DFT results

Mg5Zn2O7 (C2/m, #12); HSE06@PBE; calculated E_g^dir 5.341 eV
InAlN2 (P3m1), (11-20) surface, 10.0 Å film; revPBE+D3(BJ); IP 5.2 eV
HfTiN(100) surface (Pmn21, #31), thickness t = 7.9 Å; PBE; work function Φ 3.3 eV
HfNiSi2 (Pmn21, #31); PBE; average DOS within approximately ±0.2 eV of the Fermi level 0.294 states/eV per atom
zinc-blende CdSe(110) surface (F-43m, #216), thickness t = 8.6 Å; PBE; CBM depth below vacuum 4.4 eV [measured: CdSe (wurtzite, P63mc): electron affinity = 4.95 eV (300 K)]
Ag2CuAl (Cm, #8); r²SCAN; formation energy per atom 0.0 eV atom⁻¹
antifluorite Mg2Sn(111) surface (Fm-3m, #225), thickness t = 7.9 Å; PBEsol; calculated E_g^dir 1.065 eV [measured: bulk Mg2Sn (Fm-3m): smallest direct gap = 1.2 eV]
ZrGeTe (P4/nmm); PBEsol; calculated band gap E_g 0.0 eV [measured: band gap = 0 eV (tetragonal ZrSiS-type (PbFCl-type), metallic, no gap)]